r2SCAN+SOC gives ordered Hf₀.₅Zr₀.₅MoSi in Cm a calculated band gap of 0.00 eV.
GGA-PBEsol gives ordered Hg₀.₅Zn₀.₅PbTe₂ in C2/m (lattice fixed to that of HgSn₂ZnTe₄) a calculated band gap of 0.00 eV.
Measurements on MgAl2S4 (Pnma) find a band gap of 4.33 eV (single crystal, 13 K, optical absorption). vdW-DF gives MgAl₂S₄ in P-42m a calculated band gap of 2.93 eV.
HSE06 hybrid DFT predicts that Au₂In₂B in Immm has a calculated band gap of 0.00 eV.
SG4 predicts that TiPtAu in P4/nmm has a calculated band gap of 0.00 eV.
HSE06 hybrid DFT gives Ge2C in I-4m2 (remark: doubtful) a calculated band gap of 0.39 eV.
HSE06 hybrid DFT gives Zr₃TaNi₂ in Fmm2 a calculated band gap of 0.00 eV.
r2SCAN+SOC gives PtAg₃ in Pm-3m (+2% uniaxial strain parallel to [111]) a calculated band gap of 0.00 eV.
DD-r2SCANH predicts that Li₂InAsS₄ in I-42m has a calculated band gap of 1.70 eV.
r2SCAN0 predicts that AgTlSe₂O₈ in C2/m has a calculated band gap of 2.57 eV.
HSE06 hybrid DFT predicts that MgPb₂SnTe₄ in C2/m has a calculated band gap of 0.67 eV.
HISS gives SnBi₄Se₇ in P-3m1 a calculated band gap of 0.87 eV.
r2SCAN meta-GGA gives GaVO₄ in I-4 a calculated band gap of 3.71 eV.
HSE06 hybrid DFT predicts that Sc2HfIr2 in P-3m1 (+2.25% uniaxial strain along [11-20], other dimensions held) has a calculated band gap of 0.00 eV.
rMGGAC predicts that Tl2MgSiS4 in I-42m (on the lattice of K2MgSiS4) has a calculated band gap of 1.29 eV.
WC gives NbCoPtSi₂ in I-4m2 a calculated band gap of 0.00 eV.